* MnNi [P4/mmm]: r²SCAN0 local spin moment on Mn 4.03 μB, local spin moment on Ni 1.17 μB [measured: MnNi (tetragonal, P4/mmm): ordered moment 4 μB (for Mn, 0 K)]
* rhodochrosite (MnCO3) [R-3c]: r²SCANh local spin moment on Mn 4.30 μB [measured: ordered moment 5 μB (calcite, for Mn)]
* Sn2Mn [I4/mcm]: BEEF-vdW local spin moment on Mn 3.13 μB [measured: ordered moment 2.33 μB (tetragonal, for Mn, 4.2 K)]
* MnCu6La4S10 [P-1]: rev-vdW-DF2 local spin moment on Mn 4.13 μB
* pyrite-type MnTe2: vdW-DF3-opt2 local spin moment on Mn 2.76 μB [measured: ordered moment 4.28 μB (for Mn, 4 K, neutron diffraction)]
* cubic MnTlCl3: B3LYP local spin moment on Mn 4.47 μB [measured: MnTlCl3 (phase not stated): ordered moment 4.7 μB (for Mn, 4.2 K, neutron diffraction)]
* SrMn2As2 [P-3m1]: AM05 local spin moment on Mn 3.27 μB [measured: ordered moment 3.6 μB (trigonal CaAl2Si2-type, for Mn, neutron diffraction)]
* Mn2O3 [Pbca]: RPBE local spin moment on Mn 3.23 μB [measured: ordered moment 3.5 μB (for Mn, 2 K, neutron powder diffraction)]